Simulation summary

AuCl3 [P21/c] by revTPSS (remark: it relaxed far from the starting structure) => lattice parameter along the a axis 8.416 Å, lattice constant b 12.140 Å, lattice parameter c 6.888 Å, unit-cell angle β 116.71 degrees [expt.: a = 6.57, b = 11.04, c = 6.44 Å (X-ray cell quoted from Acta Cryst. 11, on the paper's own axes)]
beta1-Ni3Si by MS2 => lattice parameter along the a axis 3.458 Å [expt.: a = 3.5 Å (L1_2)]
In(OH)3 [R-3] by rVV10 => lattice parameter along the a axis 11.444 Å, lattice parameter c 6.930 Å
Cs4Ge(P2Se6)2 [Pca2_1] by PBE0 (remark: it relaxed far from the starting structure) => lattice parameter along the a axis 15.243 Å, lattice constant b 7.835 Å, lattice parameter c 25.221 Å [expt.: a = 14.327, b = 7.62, c = 24.63 Å (293 K, diffraction, on the paper's own axes)]
Sn4As3 [R-3m] by vdW-DF-cx => lattice parameter along the a axis 4.093 Å, lattice parameter c 36.000 Å [expt.: a = 4.09, c = 36.06 Å (laitakarite type)]
Dy4GaSbS9 [Aea2] by MS2 => lattice parameter along the a axis 13.433 Å, lattice constant b 13.730 Å, lattice parameter c 14.035 Å [expt.: a = 13.476, b = 13.81, c = 14.011 Å (293 K, diffraction, on the paper's own axes)]
Ce3Pd3Bi4 [I-43d] by r²SCAN+D3 => lattice parameter along the a axis 10.029 Å [expt.: a = 10.058 Å (cubic Y3Sb4Au3 type, XRD)]
ThO2 [Fm-3m] by LAK => lattice parameter along the a axis 5.655 Å [expt.: a = 5.597 Å (cubic)]
Heusler Ru2HfSn by PBE+D3 => lattice parameter along the a axis 6.388 Å
CsErZnTe3 [Cmcm] by r2SCAN => lattice parameter along the a axis 4.389 Å, lattice constant b 17.109 Å, lattice parameter c 11.624 Å [expt.: a = 4.36, b = 16.706, c = 11.534 Å (153 K, diffraction, on the paper's own axes)]
Cd4P2I3 [Pbca] by revTPSS => lattice parameter along the a axis 12.620 Å, lattice constant b 13.023 Å, lattice parameter c 12.742 Å [expt.: a = 12.654, b = 12.89, c = 12.725 Å (diffraction, on the paper's own axes)]
NaCrSi2O6 [C2/c] by vdW-DF2 => lattice parameter along the a axis 9.805 Å, lattice constant b 8.862 Å, lattice parameter c 5.382 Å, unit-cell angle β 107.80 degrees [expt.: a = 9.567, b = 8.695, c = 5.263 Å (10 K, neutron powder diffraction, on the paper's own axes)]
B2 HfRh by LAK => lattice parameter along the a axis 3.295 Å [expt.: a = 3.227 Å (CsCl type, X-ray diffraction)]
fluorite-type LuH2 by HSEsol => lattice parameter along the a axis 4.981 Å [expt.: a = 5.033 Å (fluorite type)]
RbBa2P5O15 [Pc] by r²SCAN+rVV10 => lattice parameter along the a axis 8.649 Å, lattice constant b 7.273 Å, lattice parameter c 13.799 Å, unit-cell angle β 128.39 degrees
Ta [Im-3m] by revTPSS => lattice parameter along the a axis 3.281 Å [expt.: a = 3.3 Å (bcc, 298 K)]